DFT results

formula	space group	case	method	remark	result	experiment
trigonal AlGaInAs3	P3m1	(11-20)-oriented surface, d_slab = 6.2 Å	r²SCAN	-	average nearest-neighbor distance 2.470 Å; height difference between the highest and lowest nuclei in the film 4.864 Å; minimum interatomic distance 2.420 Å	-
rhombohedral silver bismuth sulfide	R-3m	(11-20)-oriented surface, d_slab = 4.0 Å	PBE	doubtful: it includes the strain energy of another functional's geometry	surface energy γ 0.21 J m-2	-
GaAlAs2	Pmn21	-	PBE	-	heat of formation -0.41 eV per atom	-
AlGa2N3	Fmm2	sheet, 3 layers	PBEsol	-	computed smallest valence-to-conduction band gap at the same k-point 2.155 eV	AlGa2N3 (alloy, P63mc): band gap = 4.09 eV (film, photoluminescence peak)
tetragonal Y2PCl3	P4/mmm	Ge substituting for P (GeP), on 1 of 4 sublattice sites	r²SCAN	-	substitution energy E_sub 1.59 eV	-
monoclinic magnesium metavanadate	C2/m	-	PBEsol	-	computed widest band gap in the vicinity of the Fermi level 2.370 eV; computed energy separation between the highest filled and lowest empty states 2.370 eV	-
rhombohedral Al3CuNiPt	R3m	-	optB86b-vdW	-	N(E) within ~0.4 eV of E_F 0.506 states/eV per atom	-
rhombohedral NbTaLi2O6	R3	Sn substituting for Nb (SnNb), on 1 of 4 sublattice sites	PBE	-	total magnetic moment per cell 0.998 μ_B; highest spin moment of any atom 0.063 μ_B	-